Calculated properties

* YAlC (space group #63): DFT (r2SCAN) volume 16.4 Å³/atom
* SrMgF4 (space group #88): HISS volume 14.2 Å³/atom [lab value: SrMgF4 (P21): volume 13.31 Å³/atom (298 K, diffraction)]
* Na2InGaSe4 (space group I-4), at 1.5 GPa: r²SCAN-L volume 26.5 Å³/atom
* MgCd3Zn2Se6 (space group #1): DFT (r2SCAN) volume 26.2 Å³/atom
* Li2BaTiO4 (space group #121): DFT (r2SCAN) volume 13.3 Å³/atom
* Y2ZrN3 (space group #164), at 16 GPa: DFT (PBEsol) volume 12.4 Å³/atom
* Ga2Al5P4Sb3 (space group #160): PBE0+SOC volume 23.9 Å³/atom
* ordered Zn0.5Cd0.5Te (space group #115), 2 + 2 superlattice: DFT (PBEsol) volume 30.9 Å³/atom